Calculated properties

AlGaYGdO₆ [P1̄] / hybrid DFT (HSE06) / static dielectric constant 18.3
Ca2HfGeO6 [P21/c] / hybrid DFT (HSE06) / static dielectric constant 20.9
DyTaO4 [C2/c] / DFT (r2SCAN) / static dielectric constant 18.7 [measured: DyTaO4 (M'-type fergusonite, P2/a, P2/c): static permittivity 19.9 (ceramic, 300 K, infrared reflectivity fit)]
Ca2LaGa3HfSi2O14 [C2] / hybrid DFT (HSE06) / static dielectric constant 18.2
Mg₅Sr₇Si₈O₂₈ [P1] / DFT (r2SCAN) / static dielectric constant 8.3
ilmenite-type sodium niobate [R3̄] / DFT (r2SCAN) / static dielectric constant 14.1 [measured: NaNbO3 (perovskite, Pbcm): static permittivity 350]
Ga₃ScO₆ [R3] / PBE0 / static dielectric constant 15.6
InLa₃O₆ [R3̄] / DFT (r2SCAN) / static dielectric constant 15.6
Sm₂O₂(CO₃) (samarium oxycarbonate) [C2/c] / DFT (r2SCAN) / static dielectric constant 11.2
AlGaLu₂O₆ [P2₁/c] / hybrid DFT (HSE06) / static dielectric constant 17.1
WLa₂O₆ [C2/c] / DFT (r2SCAN) / static dielectric constant 17.8
ZrMgGd₂O₆ [P2₁/c] / hybrid DFT (HSE06) / static dielectric constant 23.1
ZrHfMg₂O₆ [R3] / hybrid DFT (HSE06) / static dielectric constant 14.5
Hf₂ThO₆ [P2₁/c] / DFT (r2SCAN) / static dielectric constant 37.6
Cu₁₆PbSr₇O₂₄ [Pmmm] / r2SCAN+U, with HSE06's ε∞ / static dielectric constant 13.7
Gd2O2(SeO4) [C2/c] / r2SCAN, with HSE06's ε∞ / static dielectric constant 13.7